Computed values

HSE06 predicts that orthorhombic LaTeCl [Pnma, no. 62] has a calculated bandgap of 1.54 eV.
a learned potential, quasi-harmonic to first order, on a structure that the potential relaxed and DFT didn't predicts that orthorhombic LiNi2CrO4 [Cmmm, no. 65] has an α_c (300 K, MLIP) of 9.3 ×10⁻⁶ K⁻¹.
r2SCAN, from the optical spectrum predicts that orthorhombic HfMoSi [Pnma, no. 62] has an ω_p,intra of 3.09 eV.
r²SCAN gives orthorhombic Na3TbHg2Pb2 [Fmm2, no. 42] a density of 8.40 g/cm3 and a DOS at E_F of 0.256 per eV per atom.
PET-MAD, harmonic (on a structure that the potential relaxed and DFT didn't) predicts that trigonal Ti3O [P-31m, no. 162] has a minimum optical mode frequency at Γ from a machine-learning force field (MLFF, imaginary modes negative) of 163 1/cm, a MLIP highest zone-center phonon frequency without the non-analytical correction of 466 1/cm, a lowest cell-doubling zone-boundary phonon frequency (MLIP, imaginary modes shown as negative) of 108 1/cm, a largest imaginary phonon frequency from a machine-learning potential (given as negative, 0 if none) of 0 1/cm, a MLIP maximum phonon frequency of 466 1/cm and an average phonon frequency from a machine-learning interatomic potential of 283 1/cm.
PBEsol predicts that tetragonal Hf2Re [I4/mmm, no. 139] (wavelength: 800, thickness: 10) has a chroma of 2, a solar-weighted absorptance of a planar surface of 45 %, a T_vis (10 nm film) of 20 % and a bandwidth of hyperbolic dispersion of 0.00 eV.
r²SCAN predicts that orthorhombic Rb3In3Te4I4 [P222, no. 16] has a calculated min. direct gap of 1.61 eV.
r²SCAN gives MgCd5Zn2 [Amm2] a net spin moment of 0.00 μB per atom.
r²SCAN gives Tl2Ba2CuO6 [I4/mmm] an average volume per atom of 16.0 Å3/atom. In the lab, Tl2Ba2CuO6 (Cmce) shows a volume of 15.87 Å³/atom (diffraction).
r²SCAN gives ScAsP4 [P21/m] a calculated bandgap of 0.50 eV.
r2SCAN, of the electrons alone, at long wavelengths gives TlPbBr2Cl [Cmcm] a n_max − n_min of 0.143 and a RI of 2.170.
r²SCAN predicts that orthorhombic Na2PtO2 [Immm, no. 71] has an electron effective mass in the lightest direction of 0.55 m0, a heaviest principal electron mass of 2.65 m0, a m*_DOS,e of 1.87 m0, an energy separation to the next conduction band at the CBM of 2.81 eV, a smallest vertical gap to the next band up among states near the conduction band edge of 2.17 eV and a minimum eigenvalue of the hole effective-mass tensor of 1.03 m0.
r2SCAN+rVV10 predicts that tetragonal HgZnGeSe4 [I-4, no. 82] has a largest principal effective mass of holes of 0.86 m0, a splitting between the top two valence bands at the VBM of 0.00 eV, a smallest vertical gap to the next band up among states near the conduction band edge of 1.28 eV, a minimum energy spacing between the highest and second-highest valence bands near the band edge of 0.00 eV and a max(m_e*, m_h*) over all directions of 0.86 m0.
HSE06 predicts that orthorhombic Cs3IO5 [Cmcm, no. 63] has a net spin moment of 0.00 μB per atom.
r2SCAN+D4 predicts that monoclinic HgSb2S4 [C2/m, no. 12] has a m_e* of 0.51 m0.
r²SCAN gives orthorhombic (H3O)PbI3 [Ama2, no. 40] a decomposition energy (negative if stable) of 17 meV/atom.
r2SCAN, of the electrons alone, at long wavelengths gives monoclinic K2Li2Be3F10 [P2/c, no. 13] a n_max − n_min of 0.007 and a RI of 1.350.
r2SCAN+rVV10 gives RbHgCl2 [Cmmm] a calculated bandgap of 2.29 eV.
r2SCAN+rVV10 predicts that tetragonal TiNbCu [I4mm, no. 107] has a largest local moment of 0.50 Bohr magnetons, a saturation magnetic polarisation J_s of 0.14 T, an absolute value of the spin polarization at E_F of 17 % and a lowest energy among non-FM spin configurations, referenced to FM of 2 meV per magnetic atom.
r2SCAN+rVV10 predicts that hexagonal Hf6AlPb2 [P-62m, no. 189] has an average volume per atom of 21.8 Å3/atom.
r2SCAN+rVV10 gives trigonal NbPb4Se2 [P3m1, no. 156] a free-carrier plasma frequency along the direction where it is highest of 6.33 eV and a difference between the maximum and minimum plasma frequencies of 5.15 eV.
r2SCAN+rVV10 predicts that K2PdBr4 [P4/mmm] has a calculated bandgap of 1.34 eV. In the lab, it shows an optical gap of 1.82 eV (single crystal, 8 K, optical absorption).
r2SCAN+rVV10 with independent particles and HSE06's gap, at long wavelengths gives orthorhombic ordered AuBr0.5Cl0.5 [Pmma, no. 51] (gap: HSE06, wavelength: 589, thickness: 500) an independent-particle refractive index in the long-wavelength limit of 2.35 and a static birefringence Δn (IPA) of 0.171.
r2SCAN, for one domain at 0 K gives Ba3TiO5 [Amm2] an absolute value of the piezoelectric charge constant d_33 along the c axis of 22.5 pC/N.